First-principles data

TlLi2BiCl6 (space group R-3), at 1 GPa | DFT-HSE06 | calculated smallest direct gap: 4.135 eV | reciprocal of the direction-averaged inverse hole effective mass: 0.703 m0
monoclinic copper aluminium ditelluride (space group Pm) | ωB97X | calculated smallest direct gap: 5.599 eV; vs expt.: CuAlTe2 (I-42d): band gap 2.06 eV
rhombohedral Hg2BiSbO6 (space group R-3) | evGW@r²SCAN | calculated smallest direct gap: 3.312 eV | median energy of optical excitations: 7.449 eV
trigonal Ti2SnPtS8 (space group P3m1) | DFT-HSE06 | calculated smallest direct gap: 1.176 eV | reciprocal of the direction-averaged inverse hole effective mass: 1.374 m0
rhombohedral HgCd3Se4 (space group R3m), lattice fixed to that of HgCd3S4 | DFT-HSE06 | calculated smallest direct gap: 1.160 eV
trigonal Ca2Al2Te5 (space group P-3m1) | r²SCAN+D3(BJ) | calculated smallest direct gap: 0.828 eV
orthorhombic CdHg2Zn3Se6 (space group Pmm2) | evGW0@r²SCAN | calculated smallest direct gap: 1.099 eV | median energy of optical excitations: 5.427 eV
delafossite silver indium oxide | r²SCAN50 | calculated smallest direct gap: 5.751 eV; vs expt.: smallest direct gap 3.0 eV (3-layer polytype, powder, diffuse reflectance)
monoclinic K7Au5Sb4O16 (space group P2), lattice fixed to that of K7Ag5Sb4O16 | DFT-HSE06 | calculated smallest direct gap: 2.329 eV
triclinic C8H12N4 (space group P-1), -2.4% [001] uniaxial strain | HSE06+D3 | calculated smallest direct gap: 4.892 eV
monoclinic CHP5O3 (space group Cc) | PBE0 | calculated smallest direct gap: 2.463 eV
monoclinic C18H16S2 (space group P21/c) | DFT (LDA) | calculated smallest direct gap: 2.683 eV